LDA predicts that NiAs-type NiBi (space group P63/mmc) (+1% uniaxial strain along [0001]) (remark: without LO-TO splitting) has a top zone-centre optical mode of 218 1/cm. PET-OMAD-S (machine-learned potential) gives cubic perovskite BZO (lattice fixed to that of SrZrO3) (remark: without LO-TO splitting) a top zone-centre optical mode of 538 1/cm. Measurements on unstrained BaZrO3 (cubic perovskite, Pm-3m) find a highest zone-centre phonon of 520 cm⁻¹ (ceramic, IR spectroscopy). PBEsol predicts that AgTaO3 (space group Pm-3m) (-3% biaxial strain in the (001) plane) (remark: without LO-TO splitting) has a top zone-centre optical mode of 696 1/cm. MACE-MPA-0 (machine-learned potential) predicts that CaCdO2 (space group P4/mmm) (remark: without LO-TO splitting) has a top zone-centre optical mode of 582 1/cm.